First-principles data

compound & space group & case & measured & method & result \\
\hline
Al2TeO6 & P-31m & - & - & r2SCAN+rVV10 & calculated Kane energy at the minimum direct band gap 1.13 eV \\
WRu₃B₈ & Pmm2 & - & - & time-dependent LDA & main EELS peak energy (TDDFT) 27.1 eV \\
IrTe2 & P-3m1 & - & - & r2SCAN+rVV10 & charge-current spin polarization Pj (majority spin positive) 0.0 %; r.m.s. velocity on the Fermi surface 6.44 10⁵ m/s; lowest intraband plasma frequency over all polarization directions 3.97 eV; bulk resistivity times mean free path, ρ0λ 13.4 10⁻¹⁶ Ω m²; minimum ρλ over the transport axes 11.3 10⁻¹⁶ Ω m²; (ρλ)_max (worst axis) 20.8 10⁻¹⁶ Ω m² \\
Mg₃GeN & Pm3̄m & - & - & DFT-PBEsol & net spin moment 0.0 μB/atom \\
Y₁₀Ge₆C & P3̄1m & - & - & DFT-r2SCAN & formation energy per atom -0.9 eV/atom \\
Be₂P₂S₆ & P1̄ & - & - & r2SCAN+rVV10 & net spin moment 0.0 μB/atom \\
BPS₄ & I222 & - & - & optB86b-vdW & net spin moment 0.0 μB/atom \\
Li₂MgTiO₄ & I4̄m2 & - & - & DFT-r2SCAN & electronic dielectric permittivity εel (r2SCAN meta-GGA) 4.44 \\
RuPdAl₂ & Fm3̄m & - & - & DFT-PBEsol & net spin moment 0.0 μB/atom \\
CaO2 & Cmce & - & - & DFT-r2SCAN & net spin moment 0.0 μB/atom \\
CsRbPdC₂ & Pmn2₁ & - & - & r2SCAN+rVV10 & net spin moment 0.0 μB/atom \\
YGaGe & I41md & - & - & r2SCAN, for the best-conducting or the mean polarisation & ħω_p of the lowest plasmon (most conductive polarisation or polarisation average) 15.10 eV \\
LuSCl & Pmmn & temperature: 300 & - & Boltzmann equation in r2SCAN+D4 & κl,avg (300 K, phonon BTE, r2SCAN) 6.76 W/m·K; smallest eigenvalue of the κL tensor at 300 K (r2SCAN-BTE) 0.82 W/m·K; κL anisotropy (max/min) at 300 K from the r²SCAN phonon BTE 13.71; mean relative phonon linewidth at 300 K (BTE, r2SCAN) 1.4 %; proportion of κL due to wave-like phonon tunnelling at 300 K (Boltzmann equation, r2SCAN) 1 % \\
ScNbNi₂P₂ & P2₁/m & - & - & DFT-r2SCAN & r.m.s. velocity on the Fermi surface 2.58 10⁵ m/s \\
BiThTe & P4/nmm & - & - & DFT-r2SCAN & width of the spectral range with hyperbolic behavior 0.83 eV; CIELAB chroma 7; lightness in CIE L*a*b* colour space 68; a* -2; CIELAB b* -7; lowest principal plasma energy 1.28 eV \\
defect chalcopyrite CdIn₂Te₄ & - & - & volume 34.10 Å³/atom (diffraction) & DFT-r2SCAN & volume 36 Å3/atom \\
Li₃Cu₂In₅O₁₀ & R3m & - & - & DFT-HSE06 & calculated E_gap 0.6 eV \\
LiCuAl & P6₃/mmc & - & - & DFT-r2SCAN & calculated E_gap 0.0 eV \\
NiHfSe2 & P3m1 & - & - & DFT-HSE06 & calculated minimum direct band gap 1.05 eV \\
CeYN₂ & I4₁/amd & - & - & DFT-r2SCAN & volume 16 Å3/atom \\
TiBe & Cmcm & - & - & DFT-r2SCAN & ρ_calc 3.64 g cm⁻³; E_coh 4.33 eV/atom; density of states at the Fermi level 0.68 per eV per atom \\
GaAlSb2 & R3m & temperature: 300, grain: 50 & - & Boltzmann equation in PET-MAD (on a structure that the potential relaxed and DFT didn't) & Λ at κ_cum/κL = 0.5 (MLP-based phonon BTE, 300 K) 1071.4 nm; κl,avg (grain size 50 nm, 300 K, MLIP-BTE) 6.3 W/m·K \\
SrSn₂Cl₆ & Pnma & - & - & DFT-HSE06 & calculated minimum direct band gap 4.21 eV \\
Ba₂PdTe₄ & Immm & wavelength: 633, thickness: 10 & - & PBEsol, from the optical spectrum & Drude plasma energy ħω_p 3.73 eV \\